First-principles data

With PBEsol+DMFT, we obtain for the (11-20) surface of Rh3NiGa2 in P-3m1 (4.2 Å film) a theoretical band gap of 0.0 eV.

Calculations on TlHgInCl6 in P312 with DD-RSH-CAM yield a theoretical band gap of 4.8 eV.

Calculations on Ag2B2SSe3 in C2 with DFT-HSE06 yield a theoretical band gap of 2.7 eV.

Calculations on a Ti3C2N(0 1 0) slab in Immm (film 4.3 angstroms in thickness) with DFT-r2SCAN yield a theoretical band gap of 0.0 eV.

Calculations on CdSiPAs in Cc with DFT-HSE06 yield a theoretical band gap of 1.8 eV.

With DFT-HSE06, we obtain for the (100) surface of Mg3Hf2TaN6 in C2/m (6.6 Å film) a theoretical band gap of 0.0 eV.

With HISS, we obtain for a Mg2C(1 1 0) slab in Fm-3m (film 7.7 angstroms in thickness) a theoretical band gap of 1.2 eV.

Calculations on the (100) surface of Cd3Zn2S5 in Imm2 (5.9 Å film) with DFT (LDA) yield a theoretical band gap of 2.0 eV.

With HSE12, we obtain for an ordered In0.25Al0.75Sb(0 1 0) slab in Cm (film 11.1 angstroms in thickness) a theoretical band gap of 1.3 eV.

Calculations on a (010)-oriented film of Sc3In2Se6 (about 12 Å thick, orientation given in the ordered crystal's axes, with gallium in place of the outermost indium) with DFT-HSE06 yield a theoretical band gap of 0.0 eV.

Calculations on ScZrTe in P4/nmm with HISS yield a theoretical band gap of 0.0 eV.

With DFT-HSE06, we obtain for a Rh3Cu(11-20) slab in R-3m (film 4.0 angstroms in thickness) a theoretical band gap of 0.0 eV.

Calculations on a Heusler ScPd2In(1 1 0) slab (film 4.6 angstroms in thickness) with HISS yield a theoretical band gap of 0.0 eV.

With DFT-r2SCAN, we obtain for FeIn3 in P4_2/mnm a theoretical band gap of 0.4 eV.

With DFT-HSE06, we obtain for an IrIn3(1 1 0) slab in Pnma (film 8.3 angstroms in thickness) a theoretical band gap of 0.0 eV. Measurements on bulk IrIn3 (P42/mnm) find a band gap of 0 eV (metallic, no gap).

Calculations on PdAu2Zn2 in R-3m with r2SCAN+SOC yield a theoretical band gap of 0.0 eV.